{"compound": "monoclinic VCsCl6", "space_group": "C2/m, No. 12", "method": "PET-OMat-S (machine-learned potential)", "atomic volume [Å3/atom]": 34.0}
{"compound": "orthorhombic CrTi5", "space_group": "Cmmm, No. 65", "method": "PBEsol", "ΔHf [eV/atom]": 0.03}
{"compound": "tetragonal SrLiN", "space_group": "P4_2/mmc, No. 131", "method": "GW (G₀W₀@r²SCAN)", "calculated direct gap Eg,dir [eV]": 1.567}
{"compound": "orthorhombic Cd3ZnSSe2Te", "space_group": "Amm2, No. 38", "method": "PBEsol", "atomic volume [Å3/atom]": 27.1}
{"compound": "triclinic InLu3O4F4", "space_group": "P1, No. 1", "method": "r²SCAN50+SOC", "calculated band gap Eg [eV]": 8.00}
{"compound": "tetragonal AlInP2", "space_group": "P-4m2, No. 115", "system": "-3% biaxial strain in the (100) plane", "method": "HSE06", "calculated band gap Eg [eV]": 1.66, "observed": "Al0.5In0.5P (alloy, F-43m): smallest direct gap = 2.61 eV (film, 6e+17 carriers per cm³, p-type cladding layer in laser structure, photoreflectance)"}
{"compound": "monoclinic Ag2NaKC4N4", "space_group": "P2/m, No. 10", "system": "at 6 GPa", "method": "r2SCAN", "remark": "without LO-TO splitting", "highest-frequency Γ mode without LO–TO splitting [cm⁻¹]": 2222}
{"compound": "hexagonal chromium disilicide", "method": "PET-OMAD-S (machine-learned potential)", "C44 [GPa]": 129.4, "ν_VRH": 0.214, "polycrystalline P-wave velocity [km/s]": 8.704, "S-wave velocity of the polycrystalline material [km/s]": 5.248, "elastic Debye temperature θD [K]": 763.3, "observed": "C44 = 149.1 GPa (single crystal), Poisson's ratio = 0.18, Debye temperature = 793 K (single crystal, from elastic constants, from the single-crystal elastic constants of Nakamura)"}
{"compound": "monoclinic Y2CaS3O", "space_group": "Cm, No. 8", "method": "HSE06", "bulk elastic modulus [GPa]": 62}
{"compound": "rhombohedral NiIr2Ba", "space_group": "R3m, No. 160", "method": "MACE-MPA-0 (machine-learned potential)", "bulk elastic modulus [GPa]": 88}
{"compound": "SO3", "space_group": "P21/c", "system": "+1.5% shear strain between [001] and [010]", "method": "DD-RSH-CAM", "calculated direct gap Eg,dir [eV]": 11.01}
{"compound": "monoclinic AgCuY2Se4", "space_group": "Cm, No. 8", "method": "r²SCAN+D3(BJ)-ATM", "remark": "doubtful: it includes the strain energy of another functional's geometry", "alloy formation enthalpy from the C2/m parent compounds YCuSe2 and YAgSe2 [meV per atom]": 23.80}